DFT results

Au5BiS4 (space group P-1) | OFR2 (remark: doubtful: the gap is so narrow that the bands may be crossed or inverted) | calculated minimum direct energy gap 0.375 eV
Sr2Rh, (111) film, about 8 Å thick, with La for the outermost Sr | PBEsol+DMFT | calculated energy band gap 0.00 eV
tetragonal yttrium disilicide, substitutional Sr on the Y site, 1 in every 10 substituted | rMS-RPBEl (remark: doubtful: it includes the strain energy of another functional's geometry) | ΔE_sub 1.02 eV
ZrTiTa2Si8 (space group Amm2), neutral interstitial H, 36-atom cell, μi = μi(pure element) | DFT-HSE06 (remark: doubtful: it includes the strain energy of another functional's geometry) | ΔEf 1.31 eV
Ta13W3 (space group Amm2) | optB88-vdW | mean density of states in a window of roughly ±0.4 eV centred on EF 1.152 states/eV per atom
AuGa, (10-10) thin film, approximately 10 Å thick, with In on the outermost Ga sites | DFT (LDA) | electron work function 4.36 eV
Pd3In (space group Pm-3m) | DFT-PBEsol | V/N 15.6 Å³ per atom
Sn5Ge7 (space group Cm), substitutional Si on the Ge site (site 2 of 7), 7.14% Si doping | DFT-HSE06 | mean density of states in a window of roughly ±0.4 eV centred on EF 0.036 states/eV per atom
MnRh2TeO8 (space group P2/m), neutral O vacancy (next to 2 Rh and 1 Te), 24-atom cell, from the pure elements | DFT-HSE06 (remark: doubtful: it includes the strain energy of another functional's geometry) | ΔEf 2.58 eV
Pb2SnSSe2 (space group Imm2), (100) slab, 6.3 Å thick | DFT-HSE06 | CBM depth below vacuum 4.10 eV
cadmium diarsenide (space group I4_122), substitutional Mn on the As site, 1 in every 16 substituted | PBEsol+SOC | total spin magnetic moment of the cell 3.998 μ_B | maximum site-projected spin moment 3.673 μ_B | maximum on-site orbital magnetic moment (absolute value) 0.024 μ_B
Y2O2BrI (space group P4mm) | r2SCAN+D3(BJ) (remark: doubtful) | hole effective mass (harmonic mean over directions) 0.728 m0
Ga7P6As (space group R3) | DFT (LDA) | calculated maximum bandgap in the neighbourhood of the Fermi energy 1.446 eV | calculated gap between the highest occupied and lowest unoccupied levels 1.446 eV
TaNb3C2N2 (space group P-6m2) | mBEEF | mean density of states in a window of roughly ±0.2 eV centred on EF 0.400 states/eV per atom
Ga2Al2N3P (space group R3m), substitutional Sc on the Al site (3-fold site), 1 in every 8 substituted | SevenNet-0 (machine-learned potential) | ΔE_sub -1.07 eV
ZrVS4 (space group Pc), (010) slab, 18.1 Å thick | DFT-HSE06 | CBM depth below vacuum 5.22 eV
TiSnSe4 (space group P-3m1), substitutional Sb on the Sn site, 1 in every 6 substituted | SG4 | calculated gap between the highest occupied and lowest unoccupied levels 0.000 eV
Zr3SOSe3Te (space group Cm) | r2SCAN+D3(BJ) | V/N 25.3 Å³ per atom
La3Pt2Si4 (space group C2/m), (001) slab, 8.3 Å thick | r2SCAN+SOC | surface formation energy 1.18 J m-2
Y2PtZn3 (space group Pmm2) | DFT (LDA) | mean density of states in a window of roughly ±0.4 eV centred on EF 0.649 states/eV per atom
Pd8Zn2As (space group Immm), neutral Pd-site vacancy (next to 8 Pd and 4 Zn), 33-atom simulation cell | HSE12 | mean density of states in a window of roughly ±0.4 eV centred on EF 0.237 states/eV per atom
ScTiN (space group Pnma), (100) slab, 10.6 Å thick | MS-PBEl (remark: doubtful: it includes the strain energy of another functional's geometry) | surface formation energy 1.65 J m-2
Ti3B4 (space group Immm), (010) slab, 6.5 Å thick | MS-B86bl | electron work function 4.17 eV
HfTiW14 (space group Cmmm) | DFT-HSE06 | mean density of states in a window of roughly ±0.4 eV centred on EF 0.390 states/eV per atom
delafossite AgAlO2 (space group R-3m) | HISS | calculated energy band gap 3.58 eV [observed: band gap 3.2 eV (3-layer polytype, powder, diffuse reflectance)]
Pb2AuI7 (space group P-1), (100) surface, 12.9 Å film | DFT-HSE06 | CBM depth below vacuum 4.80 eV
SrCaMgP2 (space group Cmc21), (010) surface, 8.2 Å film | DFT-HSE06 | mean NN distance 2.689 Å | film thickness t from the outermost nuclear positions 6.140 Å | shortest nearest-neighbor distance 2.450 Å
Hf4IrZn3 (space group Pmmm) | DFT-PBEsol | mean density of states in a window of roughly ±0.4 eV centred on EF 0.552 states/eV per atom
Sn5SiN8 (space group Pm) | MS2 (remark: doubtful) | hole effective mass (harmonic mean over directions) 1.645 m0
titanium monosilicide (space group Cmmm), (010) slab, 10.3 Å thick | r2SCAN+rVV10 (remark: doubtful: it includes the strain energy of another functional's geometry) | surface formation energy 1.44 J m-2
YSc3In2N6 (space group P-3m1), neutral N vacancy (next to 3 In and 3 Sc), 36-atom cell, from the pure elements | DFT-PBEsol | ΔEf 2.08 eV
Ag8In3 (space group C2/m) | DFT-PBEsol | V/N 17.9 Å³ per atom